{"formula": "NbSiC2", "sg": "P3m1", "xc": "DFT-PBE", "density of states within about 0.2 eV of the Fermi level [states/eV per atom]": 0.600, "mean Fermi velocity [10⁵ m/s]": 2.946}
{"formula": "ThCoGa4", "sg": "Cmcm", "case": "uniaxial strain ε = -3% along [001]", "xc": "DFT (r2SCAN)", "lattice constant a [Å]": 4.196, "lattice constant b [Å]": 15.71, "lattice constant c [Å]": 6.359, "density [g/cm³]": 9.034, "mean distance to the nearest neighbour [Å]": 2.539, "shortest distance from Ga to its first shell of neighbours [Å]": 2.302}
{"formula": "MoGeSi", "sg": "Cmcm", "case": "+2% biaxial strain in the (010) plane", "xc": "DFT-PBE", "energy relative to the unstrained cell [meV/atom]": 14.04, "mean in-plane stress, positive in tension [GPa]": 7.651}
{"formula": "Fe2O3", "sg": "R-3c", "case": "uniaxial strain ε = +1.5% along [1-100]", "xc": "CHGNet 0.3.0 (machine-learned potential)", "volume [Å³ per atom]": 11, "lab value": "unstrained Fe2O3 (R-3c): volume = 10.06 Å³/atom (diffraction)"}
{"formula": "Li8PbO6", "sg": "R-3", "xc": "PBE+U", "mean electron mass [electron masses]": 0.63}
{"formula": "InAlBi2", "sg": "R3m", "case": "under biaxial strain of +1.6% in the (0001) plane", "xc": "DFT-PBEsol", "volume [Å³ per atom]": 35}
{"formula": "Cd2SSe", "sg": "Amm2", "xc": "rev-vdW-DF2", "volume [Å³ per atom]": 24}
{"formula": "A15 Mo3Pt", "sg": "Pm-3n", "xc": "PET-OMat-S (machine-learned potential)", "lowest optical phonon at the zone centre (negative if imaginary) [cm⁻¹]": 88.85}
{"formula": "PbCdS2", "sg": "P3m1", "case": "pressurized to 2 GPa", "xc": "DFT-PBE", "volume [Å³ per atom]": 29}
{"formula": "Zn2AsI", "sg": "R3m", "case": "under biaxial strain of -1% in the (0001) plane", "xc": "DFT-PBEsol", "strain normal to the (0001) plane [%]": 0.589}
{"formula": "HfTiO4", "sg": "P-4m2", "case": "at 3 GPa", "xc": "DFT-PBE", "volume [Å³ per atom]": 10}
{"formula": "TaTiSi2", "sg": "Cmmm", "xc": "PET-MAD-S 1.6 (machine-learned potential)", "volume [Å³ per atom]": 15}